DFT results

We ran PBEsol on LiLuNiSn in F-43m and found that its V/N is 16.2 Å3/atom.
We ran PET-OMAD-S (machine-learned potential) on MgS2 in Pnnm and found that its V/N is 19.0 Å3/atom.
When ordered ZrSb0.5P0.5 in P6_3/mmc is calculated with rSCAN, the V/N is 21.2 Å3/atom.
We ran PBEsol on CaMgRh2N2 in P4/mmm and found that its V/N is 14.1 Å3/atom.
We ran r2SCAN on ordered Cd0.5Hg0.5S0.5Te0.5 in Pm and found that its V/N is 30.3 Å3/atom.
We ran PET-OMAD-S (machine-learned potential) on CuAuSn in I4/mmm and found that its V/N is 17.7 Å3/atom.
We ran PBEsol on CaMg4Ge3 in P4/mmm and found that its V/N is 21.7 Å3/atom.
When Y2GaAg in Fm-3m is calculated with PBEsol, the V/N is 22.7 Å3/atom.
When stannite-type Cu2ZnGeSe4 is calculated with HSE06, the V/N is 22.1 Å3/atom. As measured, Cu2ZnGeSe4 (I-42m) has a volume of 21.73 Å³/atom (diffraction).
We ran r2SCAN on Gd6TeO12 in R-3 and found that its V/N is 14.2 Å3/atom.
We ran HSE06 on BaMoPO6 in P312 (remark: not the ground state) and found that its V/N is 13.6 Å3/atom.
We ran PBEsol on Mo3C2P in R32 and found that its V/N is 11.6 Å3/atom.
We ran SevenNet-0 (machine-learned potential) on CaCdNH in P63mc and found that its V/N is 15.6 Å3/atom.
When Pt2Mo-type VNi2 (+3% uniaxial deformation along [001]) is calculated with PBEsol, the V/N is 11.1 Å3/atom. In experiments on unstrained VNi2 (Immm), the volume is 11.57 Å³/atom (diffraction).
We ran LDA on ordered In0.25Ga0.75P0.5As0.5 in P3m1 (under 4 GPa pressure) and found that its V/N is 21.0 Å3/atom.
When Mg2TaN3 in Cmc2_1 is calculated with PBEsol, the V/N is 13.1 Å3/atom.
We ran LDA on Nb3Ru in Fm-3m and found that its V/N is 16.0 Å3/atom.
When Mg6NiPtPd4 in I4/mmm (+0.8% uniaxial deformation along [001]) is calculated with PBEsol, the V/N is 15.2 Å3/atom.
When Li2TeIBr5 in Cm is calculated with rVV10, the V/N is 29.1 Å3/atom.
We ran r²SCAN+D3(BJ)-ATM on Pt2CuGa in Fm-3m and found that its V/N is 13.8 Å3/atom.
When MoP in P6_3/mmc is calculated with PBEsol, the V/N is 14.2 Å3/atom. In experiments on MoP (P-6m2), the volume is 14.35 Å³/atom (diffraction).
When CaMg2P2 in P-3m1 (-3.6% uniaxial deformation along [0001]) is calculated with B3PW91, the V/N is 21.2 Å3/atom.
When Ta2Nb4MoW5 in I4/mmm is calculated with r2SCAN, the V/N is 16.8 Å3/atom.
We ran r²SCAN+D3(BJ) on Ga3AsSb2 in P3m1 and found that its V/N is 26.4 Å3/atom.